Computed values

When monoclinic GeSiO4 (P2/c) ((001) plane strained biaxially by +1%) is calculated with PBE, the elastic strain energy is 2.300 meV per atom and the average in-plane stress (tensile positive) is 4.592 GPa.
We ran LAK on gallium antimonide (GaSb) and found that its V/N is 31 Å³/atom.
We ran PBEsol on rhombohedral sodium silver niobium oxide (NaAgNb2O6) (R3) and found that its computed energy gap is 2.0 eV.
When orthorhombic hafnium titanium silicide (Hf3Ti5Si8) (Pmm2) is calculated with r2SCAN, the longest Hf–neighbour distance in the first coordination sphere is 3.060 Å.
Measurements on AlCu (C2/m) find a volume of 14.03 Å³/atom (diffraction). We ran PBEsol on cubic Al-Cu compound AlCu (Pm-3m) (P4/mmm before relaxation) and found that its V/N is 13 Å³/atom.
Measurements on unstrained WSe2 (P63/mmc) find a volume of 20.26 Å³/atom (diffraction). When 2H-WSe2 (P63/mmc) (+3.6% biaxial strain in the (0001) plane) is calculated with PBE+D3(BJ), the V/N is 21 Å³/atom.
We ran LDA on orthorhombic SrTiO2Se (Pmm2) (remark: doubtful) and found that its electron effective mass m* is 0.43 m0.
We ran HSE06@PBE on tetragonal LiH2N (P4_2/ncm) and found that its computed minimum direct band gap is 4.880 eV.
When tetragonal tin scandium telluride (SnSc2Te4) (I-4m2) is calculated with r2SCAN, the computed energy gap is 0.5 eV.
We ran HSE03 on Cs2ReCl6 (Fm-3m) and found that its largest local magnetic moment (spin contribution) is 2.579 μB.
We ran SevenNet-0 (machine-learned potential) on rhombohedral lead cadmium sulfide (PbCd3S4) (R3m) (remark: without LO-TO splitting) and found that its highest-frequency Γ mode without LO–TO splitting is 269 cm⁻¹.
When trigonal AlB2Sb3 (P-3m1) is calculated with PBE+D3(BJ), the near-Fermi-level density of states (DOS, window half-width ≈ 0.4 eV) is 0.358 states/eV per atom.
When trigonal In3Sb2As (P3m1) is calculated with r2SCAN, the V/N is 33 Å³/atom.
We ran PET-OMat-S (machine-learned potential) on trigonal gallium aluminum nitride (GaAlN2) (P3m1) and found that its V/N is 11 Å³/atom.
When Fe (bct, I4/mmm) is measured, the saturation moment per atom is 2.2 μB (40 K, 0.8 nm film on MgO(001), Au capped, polarised neutron reflection). When tetragonal Fe (I4/mmm) ((001) plane strained biaxially by -0.5%) is calculated with r2SCAN, the total magnetic moment per atom is 0.0 μ_B/atom.
We ran PBEsol on hexagonal Pd3Ni3GeSi2 (P-6) (under biaxial strain of -3% in the (0001) plane, other dimensions fixed) and found that its near-Fermi-level density of states (DOS, window half-width ≈ 0.2 eV) is 0.239 states/eV per atom, its elastic strain energy is 33.21 meV per atom and its average in-plane stress (tensile positive) is -14.96 GPa.